{"formula": "Rb2Cu2HfSe4", "sg": "P4_2/mcm, no. 132", "xc": "r²SCAN", "ΔE_f [eV/atom]": -1.1}
{"formula": "AlIrCl6", "sg": "R3, no. 146", "xc": "r2SCAN+rVV10", "ΔE_f [eV/atom]": -1.3}
{"formula": "In4GaSbAs4", "sg": "I-4, no. 82", "xc": "HSE06", "ΔE_f [eV/atom]": -0.3}
{"formula": "LiNbO3-type MgTiO3", "xc": "r2SCAN+U", "ΔE_f [eV/atom]": -3.2, "measured": "MgTiO3 (R-3): formation enthalpy -1570 kJ/mol, or -3.26 eV/atom (298 K, Kubaschewski's thermochemical tables)"}
{"formula": "CuMgTeSe3O10", "sg": "P-1, no. 2", "xc": "r2SCAN+U+rVV10", "ΔE_f [eV/atom]": -1.2}
{"formula": "FeNi2Te", "sg": "Cmcm, no. 63", "xc": "r²SCAN", "ΔE_f [eV/atom]": 0.1}
{"formula": "BaSrRhPdB2N2", "sg": "P-4m2, no. 115", "xc": "r²SCAN", "ΔE_f [eV/atom]": -0.9}
{"formula": "Ac2AsP", "sg": "P63/mmc", "xc": "r2SCAN+rVV10", "ΔE_f [eV/atom]": -1.7}
{"formula": "Mg9Hg8Br18", "sg": "P-3m1, no. 164", "xc": "r²SCAN", "ΔE_f [eV/atom]": -1.3}
{"formula": "tetragonal SrMoO4", "xc": "r2SCAN+rVV10", "ΔE_f [eV/atom]": -2.8, "measured": "formation enthalpy -370 kcal/mol (298 K)"}
{"formula": "Cd2Ni(BF4)2F6", "sg": "P-3, no. 147", "xc": "r2SCAN+rVV10", "ΔE_f [eV/atom]": -2.6}
{"formula": "CuCd15Ge15BiAs32", "sg": "P-4", "xc": "r²SCAN", "ΔE_f [eV/atom]": -0.1}
{"formula": "KSn2Sb2", "sg": "C2/m", "xc": "r2SCAN+rVV10", "ΔE_f [eV/atom]": -0.3}
{"formula": "Ag2Ta4O11", "sg": "R-3c, no. 167", "xc": "HSE06", "ΔE_f [eV/atom]": -2.5}
{"formula": "Cr2Si", "sg": "I4/mmm", "xc": "revTPSS", "ΔE_f [eV/atom]": -0.3}
{"formula": "LiSr3NH4", "sg": "I4/mcm", "xc": "r²SCAN", "ΔE_f [eV/atom]": -0.6}
{"formula": "Lu5GaTe4", "sg": "C2/m, no. 12", "xc": "r2SCAN+rVV10", "ΔE_f [eV/atom]": -1.3}
{"formula": "GdAgGe28Te6Se24", "sg": "Pm, no. 6", "xc": "r²SCAN", "ΔE_f [eV/atom]": -0.2}
{"formula": "Ho14Si4As13", "sg": "P-3m1, no. 164", "xc": "r²SCAN", "ΔE_f [eV/atom]": -1.5}
{"formula": "LaVO4", "sg": "Pbcn, no. 60", "xc": "r²SCAN", "ΔE_f [eV/atom]": -3.3}
{"formula": "Ga2SeS", "sg": "P63mc", "xc": "HSEsol", "ΔE_f [eV/atom]": -0.7}
{"formula": "GeNb4S8", "sg": "P63/mmc", "xc": "r2SCAN+rVV10", "ΔE_f [eV/atom]": -1.2}
{"formula": "CsYSc3Ru3Sn", "sg": "I-4m2, no. 119", "xc": "r²SCAN", "ΔE_f [eV/atom]": -0.4}
{"formula": "Na2AlF5", "sg": "Cmcm, no. 63", "xc": "r²SCAN", "ΔE_f [eV/atom]": -3.4}
{"formula": "Na8Ti8S31", "sg": "P1", "xc": "r2SCAN+rVV10", "ΔE_f [eV/atom]": -1.1}
{"formula": "Cs3TlW2S8", "sg": "Pc, no. 7", "xc": "r2SCAN+rVV10", "ΔE_f [eV/atom]": -1.1}
{"formula": "Zr7O2N6", "sg": "P6_3/mmc, no. 194", "xc": "r²SCAN", "ΔE_f [eV/atom]": -2.2}
{"formula": "NaSiBO4", "sg": "I-4, no. 82", "xc": "r2SCAN+rVV10", "ΔE_f [eV/atom]": -2.8}
{"formula": "Li2Cr2O7", "sg": "P-1", "xc": "r2SCAN+rVV10", "ΔE_f [eV/atom]": -2.0}
{"formula": "Hg(NO3)I", "sg": "Pnma, no. 62", "xc": "r2SCAN+D4", "ΔE_f [eV/atom]": -0.4}
{"formula": "K16Cd8OTe15", "sg": "Pmc2_1, no. 26", "xc": "r2SCAN+rVV10", "ΔE_f [eV/atom]": -1.0}
{"formula": "MoBe12", "sg": "I4/mmm, no. 139", "xc": "r²SCAN", "ΔE_f [eV/atom]": -0.1}